r2SCAN+D3(BJ)-ATM predicts that Cs2OsO2Br4 [C2/m] has a hole effective mass mh* harmonically averaged over directions of 2.676 m₀.
GGA-PBEsol gives MoFe4 [Fmmm] (remark: doubtful: it relaxed to a cell whose proportions differ from the given one's by over 8%) an average DOS within approximately ±0.4 eV of the Fermi level of 0.852 states/eV per atom, a spin polarization ratio near the Fermi energy of 13.83 % and a largest on-site spin moment of 2.430 μ_B.
r²SCAN gives HgSc2SeTe3 [P1] an atomic volume of 35.5 Å3/atom.
HSE06 predicts that CaCdSi [P63/mmc] has an atomic volume of 23.7 Å3/atom.
vdW-DF2 gives YAu2Sn [I4/mmm] an E_f of -0.61 eV/atom.
MACE-MPA-0 (machine-learned potential) predicts that Ag2Au2SnSb [P4mm] has an elastic constant C44 of 16.58 GPa, a Poisson's ratio (Voigt–Reuss–Hill average) of 0.403, a polycrystalline longitudinal sound velocity of 2.895 km/s, a transverse wave speed cT in a polycrystalline solid of 1.169 km/s and an elastic Debye temperature θD of 142.3 K.
HSE06 gives Ba2Ga4TeSe7 [Pm] an atomic volume of 30.4 Å3/atom.
GGA-PBEsol gives Mg3Zr2TiN6 [C2/m] a frequency of the lowest Γ-point optical mode (negative values denote imaginary frequencies) of 87.02 1/cm.
HSEsol gives CaReF6 [R-3] (+2% biaxial strain in the (11-20) plane, other dimensions held) a frequency of the lowest Γ-point optical mode (negative values denote imaginary frequencies) of 42.33 1/cm.
r²SCAN gives WP2 [Cmc21] (+2% biaxial strain in the (001) plane, other dimensions held) (remark: without LO-TO splitting) a highest Γ-point phonon frequency of 522 1/cm. Experiment gives unstrained WP2 (Cmc21) a highest zone-centre phonon of 550 cm⁻¹ (single crystal, Raman scattering).
GGA-PBEsol predicts that NaSr2AcTe2Se2 [P2/m] (+2% uniaxial strain along [010]) (remark: doubtful) has a mean clamped-ion dielectric constant of 6.109 and a directionally averaged long-wavelength refractive index of 2.472.
GGA-PBEsol predicts that Cs2SnBr2Cl2I2 [Fmmm] has an E_f of -1.37 eV/atom.
SevenNet-l3i5+D3(BJ) (machine-learned potential) gives Ba2PbF6 [Immm] an atomic volume of 19.4 Å3/atom.
r²SCAN gives InAl3N3As [R3m] (-0.75% biaxial strain parallel to (0001)) a frequency of the lowest Γ-point optical mode (negative values denote imaginary frequencies) of 79.77 1/cm.
r²SCAN gives NaBVO4 [I-4] a net magnetic moment μ of 0.14 Bohr magnetons per atom.
r²SCAN predicts that InAlB2P4 [Pmm2] (remark: doubtful) has a conduction-band effective mass of 0.49 m₀.